Calculated properties

Formula  Space group  Case  Functional  Volume per atom [Å³ per atom]  experiment
KNaTeBr6  P312  -  LDA  32  -
NaCl-type GaTe  -  -  AM05  25  GaTe (C2/m): volume = 29.94 Å³/atom (diffraction)
2H-BaNiO₃  -  -  HISS+SOC  13  volume = 13.20 Å³/atom (diffraction)
NaCl-type CdS  -  [001] axis strained uniaxially by +4.5%  mBEEF  21  unstrained CdS (F-43m): volume = 24.81 Å³/atom (diffraction)
Ta3WMo2  P4/mmm  -  optB88-vdW  17  -
Ca₂Pd₃Ge  R3̄m, No. 166  -  SCAN  18  -
Ti₂CrMn₂Fe  C2/m, No. 12  -  MACE-MPA-0 (machine-learned potential)  13  -
K₂AgF₅  P4/mmm, No. 123  -  PET-MAD-S 1.6 (machine-learned potential)  18  -